Computed values

When the (111) surface of alpha-germanium (9.9 Å film, hydrogen-capped) is calculated with GGA-PBEsol, the electron affinity is 4.0 eV. When the (010) surface of BaH2 (space group Pnma) (4.1 Å film) is calculated with GGA-PBE, the electron affinity is 1.4 eV. We ran rev-vdW-DF2 on a free-standing 2D crystal of GST-124 (space group No. 160) (1 layer) (remark: doubtful) and found that its electron affinity is 4.4 eV. We ran GGA-PBEsol on the (100) surface of MgHg4Te5 (magnesium mercury telluride) (space group No. 119) (9.2 Å film) and found that its electron affinity is 4.3 eV. We ran GGA-PBE on the (100) surface of NbVO5 (niobium vanadium oxide) (space group No. 31) (7.4 Å film) and found that its electron affinity is 4.9 eV. When the (100) surface of FeAlF5 (iron aluminum fluoride) (space group No. 71) (5.4 Å film) is calculated with RPBE, the electron affinity is 3.8 eV. When the (010) surface of Ag1 Al1 S1 Se1 (space group No. 9) (8.3 Å film) is calculated with PBE+D3(BJ), the electron affinity is 4.0 eV. When the (001) surface of m-hafnium dioxide (5.2 Å film) is calculated with DFT-LDA, the electron affinity is 3.2 eV. As measured, HfO2 (phase not stated) has an electron affinity of 2.7 eV. When the (100) surface of BiCuSeO (space group P4/nmm) (7.7 Å film) is calculated with HSE, the electron affinity is 3.4 eV. When the (010) surface of Al2GeSiO7 (space group Cm) (11.8 Å film) is calculated with GGA-PBEsol, the electron affinity is 4.2 eV. When the (10-10) surface of As2 Ga3 P1 (space group No. 186) (3.4 Å film) is calculated with HSE06@PBE, the electron affinity is 3.1 eV. We ran HSE06@PBE on a free-standing 2D crystal of gold monobromide and found that its electron affinity is 2.8 eV. We ran GGA-PBE on the (11-20) surface of CdMnSe2 (space group R3m) (8.6 Å film) and found that its electron affinity is 4.4 eV. We ran rVV10 on a free-standing 2D crystal of Br1 P1 Ti1 (space group No. 156) (2 layers) (remark: doubtful) and found that its electron affinity is 4.3 eV. When a free-standing 2D crystal of alpha-germanium monoselenide (space group No. 62) (2 layers) is calculated with rev-vdW-DF2, the electron affinity is 3.7 eV. In experiments on GeSe (Pnma), the electron affinity is 4.27 eV (ionisation energy less the band gap). We ran optB88-vdW on the (010) surface of GaAl4As5 (gallium aluminum arsenide) (space group No. 8) (4.0 Å film) and found that its electron affinity is 3.8 eV.